Computed values

According to r2SCAN+D3(BJ), α-CuInSe2 has an atomic volume of 24.2 Å³ per atom. In the lab, it shows a volume of 24.30 Å³/atom (293 K, diffraction).
At the PET-OMat-S+D3(BJ) (machine-learned potential) level, trigonal Ga8Te2Se3S3 in P3m1 shows an atomic volume of 24.6 Å³ per atom.
According to MACE-MPA-0 (machine-learned potential), rock-salt LiBr in Fm-3m has an atomic volume of 21.1 Å³ per atom. Measurements on LiBr (Fm-3m) find a volume of 20.81 Å³/atom (diffraction).
According to DFT-PBE, rhombohedral TiSiC2 in R3m has an atomic volume of 11.8 Å³ per atom.
According to revTPSS, cubic AlN in F-43m has an atomic volume of 10.5 Å³ per atom. Experimentally, AlN (P63mc) has a volume of 10.43 Å³/atom (diffraction).
According to DFT-PBEsol, tetragonal Pb2MoWO8 in I-4 has an atomic volume of 14.6 Å³ per atom.
According to DFT-PBE, SrHfO2F2 in R3m has an atomic volume of 13.5 Å³ per atom.
According to PET-MAD-S 1.6 (machine-learned potential), chalcostibite CuSbS2 has an atomic volume of 20.9 Å³ per atom. Measurements on it find a volume of 20.69 Å³/atom (diffraction).
At the DFT-PBE level, Pt in Fm-3m shows an atomic volume of 15.6 Å³ per atom. When Pt (Fm-3m) is measured, the volume is 15.09 Å³/atom (diffraction).
At the PET-OMat-S (machine-learned potential) level, monoclinic ZrTiO4 in P21/m shows an atomic volume of 19.1 Å³ per atom.
At the DFT-PBEsol level, cubic TaNb3C4 in Pm-3m shows an atomic volume of 11.0 Å³ per atom.
According to PET-OMat-S (machine-learned potential), Sm-type Li has an atomic volume of 20.0 Å³ per atom. In the lab, it shows a volume of 21.06 Å³/atom (20 K, diffraction).